Simulation summary

Within HSE, stannite-type CuZn₂GaS₄ is found to have a calculated band gap of 2.63 eV. In experiments on SrAuBi (P63/mmc), the volume is 28.80 Å³/atom (diffraction). Within GGA-PBE, SrAuBi (P63mc) is found to have a cell volume per atom of 30.5 Å³ per atom. Within HSE, Na₃Sn₂NbN₄ (P3̄m1, No. 164) is found to have a calculated band gap of 1.92 eV. Li₂AlSi (F4̄3m, No. 216) was studied in GGA-PBE, where its cell volume per atom equals 15.1 Å³ per atom. In the lab, Bi2TeSe2 (alloy, R-3m) shows a band gap of 0.25 eV (ARPES at 10-80 K). Within HSE, skippenite (Bi₂TeSe₂) is found to have a calculated Eg (direct) of 1.20 eV and a calculated band gap with SOC of 0.18 eV. Li₂TcI₆ (C2/m, No. 12) was studied in r2SCAN+rVV10, where its cell volume per atom equals 31.7 Å³ per atom. Within DD-r2SCANH, Al₃B₂P₄O₁₆(PO₄) (I4̄, No. 82) is found to have a DD-r2SCANH minimum direct gap minus fundamental gap of 0.00 eV. CeW₂B₆ (Immm, No. 71) was studied in r²SCAN, where its cell volume per atom equals 10.5 Å³ per atom. Ca₂Lu₂S₅ (Amm2, No. 38) was studied in r2SCAN+rVV10, where its mass density equals 4.78 g cm⁻³, its decomposition energy (negative if stable) equals 53 meV atom⁻¹ and its E_coh equals 5.58 eV/atom. LaThSi₂ (Amm2, No. 38) was studied in r²SCAN, where its calculated band gap equals 0.00 eV. SO₃ (Pna2₁, No. 33) was studied in HSE, where its calculated Eg (direct) equals 7.35 eV. Ba2Lu2O4Te (P21/c) was studied in GGA-PBE, where its mass density equals 6.72 g cm⁻³, its decomposition energy (negative if stable) equals 45 meV atom⁻¹ and its E_coh equals 5.90 eV/atom.